Simulation summary

Compound  Space group  Case  experiment  Theory  Remark  Calculated band gap E$_{g}$ [eV]
ErAsTe  #62  -  -  r2SCAN+rVV10  4f levels left out  0.36
Cu$_{2}$GaBS$_{4}$  #82  -  -  an optimally tuned hybrid with spin-orbit coupling  -  3.28
TlCaBr3  Pnma  -  -  HSE  -  4.83
Mg$_{2}$CdZnSe$_{4}$  #121  -  -  HSE06 with spin-orbit coupling  -  2.58
potassium tetracyanothallate(III) (KTl(CN)$_{4}$)  #88  -  -  HSE  -  7.08
caesium peroxide (Cs$_{2}$O$_{2}$)  #71  -  -  HSE  -  3.22
Nb$_{2}$CP  #194  -  -  GGA-PBEsol  -  0.00
ordered ZnTe$_{0.875}$Se$_{0.125}$  #111  -  -  HSE  -  2.22
palmierite-type Ba$_{3}$Nb$_{2}$O$_{8}$  -  -  -  HSE  -  6.15
SrAg$_{2}$SiSe$_{4}$  #23  -  -  HSE  -  0.97
Ba5Al6O14  Cmc21  -  -  HSE  -  5.43
Sb4(PO4)3(SO4)  Cm  -  -  HSE  -  1.86
Cu$_{2}$InBS$_{4}$  #121  -  -  HSE  -  1.42
Cs$_{2}$SnBi$_{2}$  #12  -  -  r2SCAN+rVV10  -  0.05
CaZrBi  #139  -  -  r2SCAN+rVV10  -  0.00
CaAg$_{2}$Au  #139  -  -  r²SCAN  -  0.00
Y$_{2}$CSe  #166  -  -  HSE  -  0.36
Li2Pt5Si3  Cmc21  -  -  r²SCAN  -  0.00
ZnSb$_{2}$  #96  -  -  HSE  -  1.36
GaAl2P3  Cc  -  -  HSE  -  2.27
lithium lanthanum double tungstate (LiLaW$_{2}$O$_{8}$)  #2  -  -  HSE  -  5.18
δ-gallium monoselenide  -  -  GaSe (P63mc): band gap = 3.0 eV (film, 2 layers, 77 K, scanning tunnelling spectroscopy)  HSE06+D3  -  1.71
CdAu$_{2}$SnSeS$_{3}$  #8  -  -  r2SCAN+rVV10  -  0.55
BiAsSe$_{3}$  #160  -  -  HSE06+D3  -  0.57
BaCu$_{2}$GeS$_{4}$  #152  -  band gap = 2.47 eV (powder)  HSE  -  2.39
ordered Sr$_{0.25}$Ca$_{0.75}$O  #221  -  -  HSE  -  5.01
Al$_{16}$Ti$_{7}$NbO$_{40}$  #42  -  -  r2SCANh  -  0.83
Zn$_{2}$TiON$_{2}$  #36  -  -  HSE  -  3.37
Co$_{15}$AgB$_{16}$  #8  -  -  r²SCAN  -  0.00
Na2Ni3O5  C2/m  -  -  r2SCAN+U  -  0.00
Ti12Ga4BC8  P-6m2  no spin  -  r²SCAN  -  0.00
Ca$_{7}$AlMo$_{8}$O$_{32}$  #1  -  -  r²SCAN  -  0.31